Computed values

Compound & Symmetry & Case & Theory & Remark & net magnetization [Bohr magnetons per atom] & measured \\
\hline
Sc2MnGe2 (scandium manganese germanide) & No. 127 & (100) facet, 6.5 Å film & r2SCAN & not the ground state & 0.83 & - \\
CMn8N & No. 225 & - & HSE06 & - & 3.10 & - \\
ZrFeH (zirconium iron hydride) & No. 51 & - & AM05 & - & 0.33 & - \\
Fe-Pd-Ag compound Fe2Pd8Ag & - & (100)-oriented slab, about 13 Å thick (on the ordered crystal's own axes), with Mn for the outermost Fe & HSE06 & - & 0.93 & - \\
Co-Ni-Cu compound CoNi5Cu10 & No. 65 & - & r2SCAN & - & 0.18 & - \\
SSbU & No. 129 & - & r2SCAN & - & 0.92 & - \\
Rb2RuI6 (rubidium ruthenium iodide) & No. 225 & (111) facet, 6.4 Å film & r2SCAN & - & 0.22 & - \\
F8FeSb2 & No. 12 & - & HSE06 & - & 0.36 & - \\
Sc2NiAs (scandium nickel arsenide) & - & (010)-oriented slab, about 9 Å thick (on the ordered crystal's own axes), with Pt for the outermost Ni & r2SCAN & - & 0.06 & - \\
MgMnSi & P4/nmm & - & PBEsol & - & 0.56 & - \\
Ti-Co compound TiCo5 & No. 65 & (100) facet, 3.5 Å film & r2SCAN+SOC & doubtful & 1.21 & - \\
Pr2O2S & P-3m1 & (11-20) surface, 3.9 Å film & PBEsol & - & 0.80 & - \\
Co-Ga compound Co3Ga & No. 139 & (100) facet, 3.6 Å film & PBEsol & - & 1.13 & - \\
Fe3Ge (iron germanide) & No. 221 & - & PBEsol & - & 1.56 & saturation moment per atom = 1.65 μB (cubic L1_2 (ε1), 0 K) \\
MgRuO4 (magnesium ruthenium oxide) & - & (001)-oriented slab, about 10 Å thick (on the ordered crystal's own axes), with S for the outermost O & PBEsol & - & 0.10 & - \\
Co-Ni compound Co3Ni8 & No. 12 & (100) facet, 11.3 Å film & LDA (VWN) & - & 0.94 & - \\
Fe-Ir-Rh compound FeIr2Rh & - & (100)-oriented slab, about 8 Å thick ({110} on the underlying tetragonal axes), with Cr for the outermost Fe & r2SCAN & - & 0.73 & - \\
UBi2 (uranium dibismuthide) & No. 129 & (100) facet, 11.0 Å film & EV93 & not the ground state & 0.73 & - \\
GdAl2Si2 (gadolinium aluminum silicide) & No. 164 & (11-20) facet, 6.3 Å film & HSE06 & - & 1.44 & - \\
K3NiO2 & P42/mnm & (100) surface, 9.0 Å film & PBEsol & - & 0.17 & - \\
InNiO3 & Pnma & (001) surface, 7.6 Å film & LDA & - & 0.13 & - \\
Fe2CoPt2Ni & P4mm & (110) surface, 5.6 Å film & r2SCAN & - & 1.69 & - \\
Hf3MnN (hafnium manganese nitride) & No. 63 & (110) facet, 12.4 Å film & HSE06 & - & 0.59 & - \\
Tm & Fm-3m & - & HSE06 & - & 1.00 & Tm (P63/mmc): saturation moment per atom = 7.14 μB (low-temperature saturation magnetization) \\